When SnO (Pbcm) is calculated with DFT-PBE, the calculated direct band gap is 2.00 eV. When SnO (P4/nmm) is measured, the smallest direct gap is 2.5 eV. We ran rev-vdW-DF2 on orthorhombic C<sub>3</sub>O<sub>3</sub>N<sub>3</sub>Br<sub>3</sub> (#42) and found that its calculated direct band gap is 2.37 eV. When tetragonal Ca<sub>2</sub>BeSc<sub>2</sub>N<sub>4</sub> (#139) is calculated with DFT-HSE06, the calculated direct band gap is 1.34 eV. We ran DFT-HSE06 on hexagonal CsPaS<sub>3</sub> (#194) and found that its calculated direct band gap is 2.07 eV. When Rb2PdI2Br4 (I4/mmm) is calculated with DFT-HSE06, the calculated direct band gap is 1.31 eV. When rhombohedral Li<sub>4</sub>BiSe<sub>2</sub>Br<sub>3</sub> (#166) is calculated with DFT-HSE06, the calculated direct band gap is 2.55 eV. When orthorhombic Rb<sub>3</sub>IO<sub>5</sub> (#63) is calculated with DFT-HSE06, the calculated direct band gap is 4.00 eV, the mass per unit volume is 4.27 g/cm3 and the E<sub>compound</sub> − E<sub>competing</sub> phases is -49 meV atom⁻¹. We ran DFT-HSE06 on tetragonal RbYb<sub>2</sub>Br<sub>5</sub> (#140) and found that its calculated direct band gap is 3.45 eV. When monoclinic NbSe<sub>2</sub>Br<sub>2</sub> (#12) is calculated with DFT-HSE06, the calculated direct band gap is 1.78 eV. We ran DFT-HSE06 on HfS2 (P63/mmc) and found that its calculated direct band gap is 1.83 eV. When tetragonal GaOI (#129) is calculated with DFT-HSE06, the calculated direct band gap is 1.35 eV. When CsNaGa2H8 (R-3) is calculated with DFT-HSE06, the calculated direct band gap is 6.44 eV. We ran r²SCANh on triclinic Mg<sub>2</sub>SnP<sub>2</sub>Te (#1) and found that its calculated direct band gap is 2.13 eV and its mass per unit volume is 3.60 g/cm3. We ran DFT-r2SCAN on tetragonal chromium(II) selenide (#131) and found that its calculated direct band gap is 0.96 eV. When rhombohedral KLi(NO<sub>3</sub>)<sub>2</sub> (#148) is calculated with r²SCAN+rVV10, the calculated direct band gap is 3.54 eV. When Rb2OsO4 (P-62m) is calculated with DFT-HSE06, the calculated direct band gap is 2.55 eV and the mass per unit volume is 5.57 g/cm3. When monoclinic Cs<sub>3</sub>HoO<sub>3</sub> (#12) is calculated with DFT-HSE06 (remark: 4f levels left out), the calculated direct band gap is 3.67 eV. When H2·H2O (P41212) is calculated with DFT-r2SCAN, the calculated direct band gap is 8.23 eV. We ran HSEsol on CsSnBr3 (P212121) (no spin) and found that its calculated direct band gap is 1.95 eV and its mass per unit volume is 4.22 g/cm3. When orthorhombic silver antimony sulfide (#43) is calculated with DFT-HSE06, the calculated direct band gap is 1.13 eV. When AgSbS2 (miargyrite, monoclinic, Cc) is measured, the band gap is 1.72 eV (powder, diffuse reflectance spectroscopy). We ran r²SCANh on scheelite-type CaMoO4 (I41/a) and found that its calculated direct band gap is 4.73 eV, its mass per unit volume is 4.30 g/cm3 and its E<sub>compound</sub> − E<sub>competing</sub> phases is -188 meV atom⁻¹. In the lab, it shows a band gap of 3.79 eV (tetragonal scheelite, powder, UV-vis diffuse reflectance) and a density of 4.35 g/cm³. We ran DFT-HSE06 on kalsilite KAlSiO<sub>4</sub> (#159) and found that its calculated direct band gap is 6.34 eV. When monoclinic Rb<sub>4</sub>ZnO<sub>3</sub> (#15) is calculated with DFT-PBE, the calculated direct band gap is 1.44 eV. We ran DFT-HSE06 on triclinic Cs<sub>3</sub>V<sub>2</sub>O<sub>5</sub>F<sub>4</sub> (#1) and found that its calculated direct band gap is 3.94 eV. When rhombohedral RbSmTe<sub>2</sub> (#166) is calculated with DFT-HSE06 (remark: 4f levels left out), the calculated direct band gap is 2.77 eV. We ran DFT-HSE06 on Cs4LaTaP4 (I222) and found that its calculated direct band gap is 1.29 eV. We ran r²SCAN+U on monoclinic Fe<sub>3</sub>VO<sub>6</sub> (#12) and found that its calculated direct band gap is 0.33 eV. When PdPt3Se4 (Cmmm) is calculated with DFT-HSE06, the calculated direct band gap is 1.02 eV. When tetragonal Na<sub>2</sub>BaGe<sub>4</sub> (#121) is calculated with DFT-HSE06, the calculated direct band gap is 1.36 eV. When trigonal polonium dioxide (#164) is calculated with DFT-HSE06, the calculated direct band gap is 2.70 eV. We ran DFT-HSE06 on cubic Hf<sub>3</sub>Ni<sub>3</sub>Sb<sub>2</sub>As<sub>2</sub> (#199) and found that its calculated direct band gap is 1.05 eV. When orthorhombic NiTa<sub>2</sub>Se<sub>2</sub>S<sub>3</sub> (#63) is calculated with DFT-HSE06, the calculated direct band gap is 0.34 eV.